Computed values

a Fe4Cu3ErO12(211) slab (Im-3) (O-terminated, with CuFe (out of ErCuFe2O2) and O beneath, from the bulk band edges) was studied in r2SCAN+U (remark: 4f levels left out), where its ionization potential (IP) equals 6.66 eV.

Within HSE06, an ilmenite-type MnGeO3(01-12) slab (O-terminated, with O and Mn beneath, from the bulk band edges) is found to have an ionization potential (IP) of 6.40 eV.

an InGeSbO6(100) slab (P42nm) (terminated by 2 O, with O beneath, from the bulk band edges) was studied in HSE06, where its ionization potential (IP) equals 9.19 eV.

Within r²SCAN, a Si2BP(101) slab (I-42d) (Si-terminated, with P beneath, from the bulk band edges) is found to have an ionization potential (IP) of 4.87 eV.

The (11-21) surface of CdI2-type TiCl2 (P-3m1) (ending in Cl over Ti, from the bulk band edges) was studied in r2SCAN+U+rVV10, where its ionization potential (IP) equals 4.90 eV.

Within r2SCAN+rVV10, the (01-18) surface of HgCdTe2 (R3m) (ending in HgCdTe2 over HgCdTe2, from the bulk band edges) is found to have an ionization potential (IP) of 5.19 eV.

Within HSE06, a PdP2O6(001) slab (Pmna) (terminated by half a plane of O, with 2 O and PdP2 beneath, from the bulk band edges) is found to have an ionization potential (IP) of 9.38 eV.

The (100) surface of LaOS (Cmce) (ending in half a plane of S over La, from the bulk band edges) was studied in r²SCAN, where its ionization potential (IP) equals 5.55 eV.

Within HSE06, a T2-Al2MgC2(0001) slab (Al-terminated, with C beneath, from the bulk band edges) is found to have an ionization potential (IP) of 4.03 eV.

Within r²SCAN, a RuPS(100) slab (P21/c) (S-terminated, with Ru beneath, from the bulk band edges) is found to have an ionization potential (IP) of 5.43 eV.

Within HSE06, a CdMg2S3(100) slab (Fdd2) (CdMg2S3-terminated, with CdMg2S3 beneath, from the bulk band edges) is found to have an ionization potential (IP) of 7.04 eV.

a CdGeAsP(011) slab (I212121) (terminated by half a plane of As, with Cd beneath, from the bulk band edges) was studied in HSE06, where its ionization potential (IP) equals 4.78 eV.

Within HSE06, a BaSi2O4(OH)2·2H2O(010) slab (P21/c) (terminated by H (out of OH), with O, H, O (out of OH) and H beneath, from the bulk band edges) is found to have an ionization potential (IP) of 7.76 eV.

Within r2SCAN+rVV10, a SbAsS3(001) slab (Pnma) (S-terminated, with AsS beneath, from the bulk band edges) is found to have an ionization potential (IP) of 5.59 eV.

Within r2SCAN+rVV10, an ordered Cd0.5Zn0.5Se(10-12) slab (P3m1) (terminated by half a plane of Zn, with CdSe beneath, from the bulk band edges) is found to have an ionization potential (IP) of 5.76 eV.

Within r²SCAN, a half-Heusler NiScSb(111) slab (Sb-terminated, with Ni beneath, from the bulk band edges) is found to have an ionization potential (IP) of 4.94 eV.

Within HSE06, a CdCuAgSiS4(103) slab (I-4) (S-terminated, with Si beneath, from the bulk band edges) is found to have an ionization potential (IP) of 6.23 eV.

an InAgTeS(11-1) slab (Cc) (Ag-terminated, with S beneath, from the bulk band edges) was studied in HSE06, where its ionization potential (IP) equals 5.98 eV.

Within HSE06, an AlGa2N3(132) slab (Imm2) (AlGa2N3-terminated, with AlGa2N3 beneath, from the bulk band edges) is found to have an ionization potential (IP) of 6.62 eV.

Within r2SCAN+rVV10, a rock-salt PbSe(210) slab (terminated by half a plane of PbSe, with PbSe beneath, from the bulk band edges) is found to have an ionization potential (IP) of 4.52 eV.

Within HSE06, the (001) surface of CsNH2SO3 (P21/c) (ending in half a plane of H over HO, from the bulk band edges) is found to have an ionization potential (IP) of 7.02 eV.

Within r²SCAN, a double perovskite NbDyBa2O6(100) slab (DyNbO4-terminated, with O beneath, from the bulk band edges) (remark: 4f levels left out) is found to have an ionization potential (IP) of 5.55 eV.

an Y2Ba2O5(010) slab (C2/m) (Y2Ba2O5-terminated, with Y2Ba2O5 beneath, from the bulk band edges) was studied in r²SCAN, where its ionization potential (IP) equals 3.74 eV.

Within HSE06, the (20-3) surface of Bi2InS4Cl (C2/m) (ending in S over half a plane of Cl, S and Bi, from the bulk band edges) is found to have an ionization potential (IP) of 7.29 eV.

a gamma0-ZnLi2SiO4(021) slab (terminated by 2 Li, with 2 O beneath, from the bulk band edges) was studied in HSE06, where its ionization potential (IP) equals 7.32 eV.

Within r2SCAN+rVV10, an In3SbS6(100) slab (P21/m) (In-terminated, with 2 S beneath, from the bulk band edges) is found to have an ionization potential (IP) of 7.02 eV.

Within r2SCAN+U, an α-Fe2O3(10-11) slab (R-3c) (O-terminated, with Fe beneath, from the bulk band edges) is found to have an ionization potential (IP) of 6.92 eV. Experimentally, Fe2O3 (hematite (alpha, corundum type), R-3c) has an ionisation energy of 6.6 eV (film, photoelectron spectroscopy).

a WZnBa2O6(100) slab (Fm-3m) (O-terminated, with 2 Ba beneath, from the bulk band edges) was studied in r²SCAN, where its ionization potential (IP) equals 4.09 eV.

Within r2SCAN+rVV10, a Ga2Cu2Te3Se(11-1) slab (C2) (CuGaTeSe-terminated, with GaTe beneath, from the bulk band edges) is found to have an ionization potential (IP) of 4.88 eV.

an AlSrSiH(10-10) slab (P3m1) (Sr-terminated, with Si beneath, from the bulk band edges) was studied in r²SCAN, where its ionization potential (IP) equals 2.28 eV.

Within r²SCAN, the (001) surface plane of open-framework Si (Si24) (Si-terminated, with Si and Si beneath, from the bulk band edges) is found to have an ionization potential (IP) of 4.76 eV. In the lab, Si (diamond, Fd-3m) shows an ionisation energy of 5.27 eV ((001) face, synchrotron photoemission).

Within r²SCAN, an ErLiSe2(10-17) slab (R-3m) (terminated by half a plane of Li, with Se beneath, from the bulk band edges) (remark: 4f levels left out) is found to have an ionization potential (IP) of 5.24 eV.